r²SCAN gives orthorhombic LaPd2As (Pnma, no. 62) a V/N of 20.2 Å^3/atom.

r²SCAN predicts that hexagonal TaBeB (P6_3/mmc, no. 194) has a V/N of 9.9 Å^3/atom.

r²SCAN gives rhombohedral Ce3NpO8 (R-3m, no. 166) a V/N of 13.4 Å^3/atom.

r²SCAN predicts that trigonal Ru3P2 (P-3, no. 147) has a V/N of 13.8 Å^3/atom.

r2SCAN+U gives monoclinic Ba2YCoO5 (P2_1/c, no. 14) a V/N of 16.6 Å^3/atom.

r²SCAN gives cubic PdGa2 (Fm-3m, no. 225) a V/N of 17.3 Å^3/atom.

r2SCAN+rVV10 gives orthorhombic BaBe2Si2O7 (Pmn2_1, no. 31) a V/N of 11.0 Å^3/atom. When BaBe2Si2O7 (Pmn21) is measured, the volume is 11.17 Å³/atom (diffraction).

r²SCAN predicts that tetragonal Ti2NbGe2 (P4/mbm, no. 127) has a V/N of 16.2 Å^3/atom.

r2SCAN+rVV10 predicts that monoclinic Sb4As2Se3 (C2/m, no. 12) has a V/N of 27.7 Å^3/atom.

optB86b-vdW predicts that Ge3Te4 (R-3m) has a V/N of 27.4 Å^3/atom.

r²SCAN predicts that orthorhombic TaBeZn (Imma, no. 74) has a V/N of 13.0 Å^3/atom.

r²SCAN gives cubic Li2MgZn (F-43m, no. 216) a V/N of 17.2 Å^3/atom.

r²SCAN gives monoclinic VXe15N16H16O48F32 (Cm, no. 8) a V/N of 15.4 Å^3/atom.

r2SCAN+rVV10 gives Sc3ZrO (Cm) a V/N of 19.0 Å^3/atom.

r²SCAN gives hexagonal Ir2PbSn2 (P6_3/mmc, no. 194) a V/N of 21.3 Å^3/atom.

r²SCAN gives tetragonal Fe3Al4 (I4/mmm, no. 139) a V/N of 12.7 Å^3/atom.

r²SCAN gives tetragonal Ru4ZnP2 (P4/mmm, no. 123) a V/N of 13.2 Å^3/atom.

HSE06+D3 predicts that InSbS3 (Pnma) has a V/N of 22.5 Å^3/atom.

r2SCAN+rVV10 gives monoclinic C2Te2F6 (P2_1/c, no. 14) a V/N of 18.0 Å^3/atom. Experiment gives C2Te2F6 (P21/c) a volume of 19.47 Å³/atom (diffraction).

r²SCAN predicts that triclinic LuIn3Al8P12 (P1, no. 1) has a V/N of 22.3 Å^3/atom.

r²SCAN predicts that antiperovskite K3OBr has a V/N of 28.0 Å^3/atom.

r²SCAN gives hexagonal Ti4AlSiN2 (P-6m2, no. 187) a V/N of 12.7 Å^3/atom.

r2SCAN+rVV10 predicts that SrSn3Te4 (P4/mmm) has a V/N of 33.2 Å^3/atom.

r2SCAN+rVV10 gives monoclinic Bi7ReSb24Se48 (Cm, no. 8) a V/N of 28.4 Å^3/atom.